Calculated properties

With HSE06 hybrid DFT, we obtain for MgC2 (P42/mnm) a calculated band-gap energy of 3.7 eV.

With HSE06 hybrid DFT, we obtain for SbOF3 (P-1, triclinic) a calculated band-gap energy of 4.4 eV.

Calculations on ReMoTi (P-3m1, trigonal) with DFT (PBEsol) yield a net spin moment of 0.0 Bohr magnetons per atom.

Calculations on alpha-ZrNCl (Pmmn) with r²SCAN+D4 yield a static ε_r of 16.

With r²SCAN+rVV10, we obtain for GaPtSr2Ge2 (Imm2, orthorhombic) a theoretical density of 6.83 g/cc, an energy relative to competing phases of 46 meV atom⁻¹, a cohesive energy E_c of 4.30 eV atom⁻¹ and a D(E_F) of 0.38 per eV per atom.

Calculations on K2PdP2 (Cmcm) with r²SCAN+rVV10 (remark: without LO-TO splitting) yield a top zone-centre optical mode of 503 cm⁻¹.

With r2SCAN meta-GGA, we obtain for TaTlB2O6 (Pmn21, orthorhombic) an ε_∞ of 3.63, a frequency of the lowest Γ-point optical mode of -17 cm⁻¹, a frequency of the highest optical mode at the Γ point (LO–TO splitting included) of 1523 cm⁻¹ and an ionic contribution to the static dielectric constant of 13.5.

As measured, Mg3SbN (Pm-3m) has a smallest direct gap of 1.3 eV (film, 295 K, optical absorption onset). With HSE06 hybrid DFT, we obtain for Mg3SbN (Pm-3m, cubic) a calculated band-gap energy of 1.4 eV.

With r2SCAN meta-GGA, we obtain for BaMg4Ge3 (P4/mmm) a square root of the Fermi-surface average of v_F² of 3.65 10⁵ m/s and an ω_p,mid/ω_p,min of 1.1.

When Li2SiF6 (P321) is measured, the formation enthalpy is -2880 kJ/mol (298.15 K). With r2SCAN meta-GGA, we obtain for Li2SiF6 (P312, trigonal) a formation energy from the elements of -3.4 eV atom⁻¹.

Calculations on Li2GeS3 (Imm2, orthorhombic) (temperature: 300) with r2SCAN meta-GGA yield a max. principal κ_L (300 K, BTE, r2SCAN) of 20.42 W/mK, a κ_lat along the lowest-conductivity axis (T = 300 K, r²SCAN) of 7.80 W/mK, a κ_ph anisotropy (most conductive over least conductive direction) at T = 300 K in r2SCAN of 2.6, an isotopically pure average lattice thermal conductivity at 300 K (r2SCAN, BTE) of 12.57 W/mK, a r2SCAN average phonon linewidth-to-frequency ratio at 300 K of 1.3 % and a relative coherence contribution to the lattice thermal conductivity at 300 K (BTE, r2SCAN) of 1 %.

With HSE06 hybrid DFT, we obtain for Mn3Mg2Se3S2 (I4/mmm, tetragonal) a calculated band-gap energy of 2.4 eV.

With r2SCAN meta-GGA, we obtain for Re2TiHf (Fm-3m, cubic) a constant-volume dP/dT at 300 K calculated with the r2SCAN functional of 4.38 MPa/K and an absolute value of the mean linear CTE at 300 K from r2SCAN of 6.5 ppm/K.

With full matrix elements in PBEsol, on HSE06's bands, we obtain for SmKTe2 (R-3m, rhombohedral) (carriers: both) a μ_e from full e–ph matrix elements of 52 cm²/Vs and a μ_h from full matrix elements of 40 cm²/Vs.

With r²SCAN+rVV10, we obtain for CdNa2Se2 (Cmc21, orthorhombic) a formation energy from the elements of -1.1 eV atom⁻¹.

With a learned potential, harmonic, on a structure that the potential relaxed and DFT didn't, we obtain for IrMgCsCl6 (Imma, orthorhombic) (element: Cs) a frequency of the softest zone-centre optic mode with a machine-learning interatomic potential (negative when imaginary) of -9 cm⁻¹, a highest Γ-point phonon frequency without LO-TO splitting (machine-learning potential) of 395 cm⁻¹, a lowest phonon frequency at cell-doubling wavevectors from a machine-learning potential (negative if imaginary) of -44 cm⁻¹, a wavenumber of the largest imaginary mode from a machine-learned force field (written as negative, 0 if absent) of -44 cm⁻¹ and a maximum phonon frequency (machine-learning potential) of 399 cm⁻¹.